{"compound": "TaAl", "space_group": "P2_13, No. 198", "method": "LAK", "volume [Å³/atom]": 17.6}
{"compound": "Ni2TaPO7", "space_group": "Cm, No. 8", "method": "HSE", "remark": "not the ground state", "volume [Å³/atom]": 12.0}
{"compound": "S", "space_group": "C222_1, No. 20", "system": "biaxially strained by -1.5% in the (001) plane", "experiment": "unstrained S (Fddd): volume 25.52 Å³/atom (diffraction)", "method": "rev-vdW-DF2", "volume [Å³/atom]": 23.5}
{"compound": "Cs3Rb3Au4I2", "space_group": "C2/m", "method": "r²SCAN", "volume [Å³/atom]": 48.6}
{"compound": "BaCaS2", "space_group": "R-3m, No. 166", "method": "r²SCAN", "volume [Å³/atom]": 27.9}
{"compound": "FeMnPt3Ni4", "space_group": "Imm2, No. 44", "method": "HSE", "remark": "doubtful", "volume [Å³/atom]": 13.4}
{"compound": "Sc4As3S", "space_group": "Cmmm", "system": "-1% biaxial strain in the (001) plane", "method": "DFT-LDA", "volume [Å³/atom]": 18.4}
{"compound": "La6TeS12", "space_group": "R-3, No. 148", "method": "PET-OMat-S (machine-learned potential)", "volume [Å³/atom]": 27.4}